CoCuSnBi(11-20) in P3m1, 8.1 Å thick film; r2SCAN meta-GGA; E_surf 1.0 J/m²
Ruddlesden–Popper Sr₃Ti₂O₇ in I4/mmm, Bi dopant on a Sr site (Bi_Sr) (12-fold site), 1 of 6 replaced; DFT (PBEsol); ΔE_sub 5.6 eV
Mg₉LaSc₂ in C2/m, Zr dopant on a Sc site (Zr_Sc), 1 of 6 replaced; HSE06 hybrid DFT; DOS near E_F (about ±0.4 eV) 0.682 states/eV per atom
In₂Ga₂S₃Te in P3m1, neutral antisite Ga on the Te sublattice (Ga_Te), periodic cell with 32 atoms; HSE06+D3(BJ) (remark: doubtful); total spin moment m_s of the cell 0.000 μB; highest spin moment of any atom 0.000 μB
Sb₂Se₂Te in R-3m, Nb dopant on a Sb site (Nb_Sb), 1 of 14 replaced; r2SCAN+rVV10; total spin moment m_s of the cell 2 μB; highest spin moment of any atom 1.232 μB
NbCr₂Se₆ in C2/m, neutral B in an interstitial position (Bᵢ), 27-atom host supercell, chemical potentials taken from the elemental phases; r2SCAN meta-GGA (remark: doubtful: it includes the strain energy of another functional's geometry); E_f 0.9 eV
VNbO₄ in Pmma; HSE06 hybrid DFT; DOS near E_F (about ±0.4 eV) 0.176 states/eV per atom; degree of spin polarisation around E_F 49.06 %; highest spin moment of any atom 1.274 μB
CaNiGe in P4/nmm, Ga substituting for Ge, 1 in 8; HSE06 hybrid DFT; ΔE_sub 0.3 eV
Ta₂Mo₂SSe₆I in Cm, dopants on mutually distant sites; r2SCAN+D3(BJ); lattice constant a 11.73 Å; b lattice parameter 6.774 Å; c-axis length 14.40 Å; closest separation of the I atom pair 6.794 Å
ZrAuGe₂ in P4/mmm; SG4; DOS near E_F (about ±0.4 eV) 0.450 states/eV per atom
ScCoP in P31m, neutral vacant Co site (Va_Co), 27-atom host supercell, chemical potentials taken from the elemental phases; SevenNet-l3i5 (machine-learned potential); E_f 1.1 eV
LiTlZnSe₂ in C2/m, neutral antisite Tl on the Zn sublattice (Tl_Zn), 30-atom host supercell, chemical potentials taken from the elemental phases; r2SCAN meta-GGA; E_f 1.6 eV
PdSeO3 in C2/m, sheet, 3 layers; optB86b-vdW; ionisation energy 5.2 eV
RuPtAl₄ in R-3m; r2SCAN meta-GGA; enthalpy of formation -0.7 eV per atom
Ba₄Mo₂SO₇ in C2/m; SOGGA (remark: doubtful: it includes the strain energy of another functional's geometry); enthalpy of formation -2.3 eV per atom
LuB₂C₂ in P4/mbm; r2SCAN meta-GGA; lattice constant a 5.307 Å; c-axis length 3.453 Å; vs observed: a = 5.321, c = 3.447 Å (diffraction)
K₂LiScCl₆ in I4/m; HSE06 hybrid DFT; calculated band gap 5.5 eV
Mg₃Pb₄S₃Se₄ in R3m; TPSSh; calculated largest E_g near the Fermi energy 0.765 eV; calculated HOMO-LUMO gap 0.765 eV
CoTeMoO₆ in P2₁2₁2, nanosheet, layer count 2; r2SCAN meta-GGA (remark: not the ground state); electron affinity χ 4.9 eV
double perovskite Ba₂YSbO₆, Sn dopant on a Sb site (Sn_Sb), 1 of 4 replaced; r2SCAN meta-GGA; calculated largest E_g near the Fermi energy 4.664 eV; calculated HOMO-LUMO gap 0.000 eV
Y₈Sb₃Te₄ in C2/m, P dopant on a Te site (P_Te) (site 3 of 3), 1 of 8 replaced; r2SCAN meta-GGA; DOS near E_F (about ±0.4 eV) 0.433 states/eV per atom
PtAgCu₆ in P4/mmm, Li dopant on an Ag site (Li_Ag), 1 of 4 replaced; HSEsol; DOS near E_F (about ±0.4 eV) 0.185 states/eV per atom
Ti₃VCN₃(11-20) in R3m, 5.9 Å thick film; r2SCAN meta-GGA; E_surf 3.0 J/m²
Ca₂AlO₄ in I4/mmm, Si dopant on an Al site (Si_Al), 1 of 5 replaced; GAM (remark: doubtful: it includes the strain energy of another functional's geometry); ΔE_sub -2.2 eV